At the DFT-r2SCAN level, AgCoTiO4 [Pnma] shows a magnetic moment per atom of 0.00 μB per atom.

According to DFT-r2SCAN, Ta2Nb4As3Sb3 [Cm] has a computed band gap Eg of 0.00 eV.

At the DFT-PBEsol level, Pt3Al [I4/mmm] shows a reflectance at 589 nm of 61.87 %, a 589 nm refractive index of 3.332, an extinction coefficient k at 589 nm of 4.024, a 193 nm refractive index of 1.975 and an extinction coefficient k at 193 nm of 1.436.

According to MACE-MPA-0 (machine-learned potential), Sr3Ta2ZrO9 [P-3m1] (remark: without LO-TO splitting) has a top zone-centre optical mode of 695 cm^-1.

According to r2SCAN+D3(BJ)-ATM, C6H11AuCl2S3 [P2_12_12_1] (+1% [001] uniaxial strain) has an average electron effective mass of 2.41 mₑ.

According to DFT-PBEsol, a nanosheet of Sn2GeSe6 (-0.5% equibiaxial in-plane strain) has a computed band gap Eg of 0.31 eV.

According to DFT-PBEsol, Ni2Mo3O8 [P6_3mc] (remark: doubtful: a label or description may not fit the structure that was computed) has a DOS near EF (about ±0.4 eV) of 0.412 states/eV per atom, a spin polarisation of the electronic states near the Fermi level of -36.19 % and a largest on-site spin moment of 1.457 Bohr magnetons. In the lab, it shows an ordered moment of 1.1 μB (hexagonal, polar honeycomb M2Mo3O8 type, single crystal, for Ni, 2 K, single-crystal neutron diffraction).

According to MACE-MPA-0 (machine-learned potential), Ca2HfO4 [I4/mmm] has a minimum optical phonon frequency ω_min at the Γ point (imaginary modes negative) of -122.8 cm^-1.

At the DFT-HSE06 level, Rb2KNb3O9 [P3m1] (at 6 GPa) shows a length of lattice vector a of 5.643 Å, a lattice parameter c of 6.936 Å, a crystal density of 5.492 g cm⁻³, a ⟨dNN⟩ of 2.056 Å, a minimum distance from Nb to its nearest neighbors of 1.877 Å and a maximum distance from Nb to its first-shell neighbors of 1.882 Å.

At the SevenNet-l3i5+D3(BJ) (machine-learned potential) level, HfSnSi2O8 [I-4m2] shows a bulk modulus of 212 GPa.

At the DFT-r2SCAN level, Zr3Ta4C7 [R3m] ((0001) plane strained biaxially by -3%) shows an εzz (z normal to the (0001) plane) of 1.863 %.

At the DFT-PBEsol level, CuBaOH [P4/nmm] shows a DOS near EF (about ±0.2 eV) of 0.095 states/eV per atom.